DFT results

Formula & Symmetry & System & Method & Result & experiment \\
\hline
Y4Ag3Zn & P4/mmm & - & DFT-r2SCAN & mean atomic volume 24 Å3/atom & - \\
Ca1 O4 V2 & Cmcm, orthorhombic & - & WC & electronic DOS in a window of about ±0.4 eV centered on the Fermi energy 0.569 states/eV per atom; near-E$_{F}$ spin polarization 83.22 %; max. atomic spin moment m$_{s}$ 1.750 Bohr magnetons & Ca1 O4 V2 (antiferromagnetic low-temperature phase, P21/c): ordered moment = 1.06 μB (for V, neutron powder diffraction) \\
Cr4 W1 & I4/m, tetragonal & (110)-oriented surface, 13.7 Å thick & DFT-PBEsol & surface energy 3.7 J m⁻² & - \\
In2 Pb1 Te4 Th1 & P2/m, monoclinic & Cd substitutional on In (site 1 of 2), 1 in every 8 substituted & DFT-PBEsol & calculated energy gap between occupied and unoccupied states 0.000 eV & - \\
Ba4 Se1 Te3 & Pmmm, orthorhombic & Bi substitutional on Te (site 2 of 2), 1 in every 12 substituted & DFT-HSE06 & calculated largest eigenvalue gap in the neighborhood of the Fermi level 0.961 eV; total spin magnetic moment of the cell 1 Bohr magnetons; max. atomic spin moment m$_{s}$ 0.345 Bohr magnetons & - \\
Co1 Ni2 Pd1 & P$\bar{6}$m2, hexagonal & (11$\bar{2}$0)-oriented surface, 6.4 Å thick & DFT-PBEsol & mean NN distance 2.399 Å; height difference between the highest and lowest nuclei in the film 5.482 Å; shortest interatomic distance 2.320 Å & - \\
Ga3 La1 N6 Y2 & C2, monoclinic & - & PET-OMAD-S (machine-learned potential) & arithmetic mean of the Voigt and Reuss shear moduli 48.96 GPa; Hill Young's modulus E$_{H}$ 131.4 GPa; highest zone-center phonon frequency of the computed cell 721.2 cm-1; E$_{mix}$ (ref. LaGaN$_{2}$ and YGaN$_{2}$, both P3121) -7.507 meV/atom; ν$_{VRH}$ 0.342; longitudinal sound velocity v$_{l}$ (polycrystalline) 5.835 km/s & - \\
hcp Ti & - & (10$\bar{1}$1)-oriented surface, 19.8 Å thick & DFT-PBEsol & electron work function 4.1 eV & Ti (P63/mmc): work function = 4.09 eV (mean of literature values) \\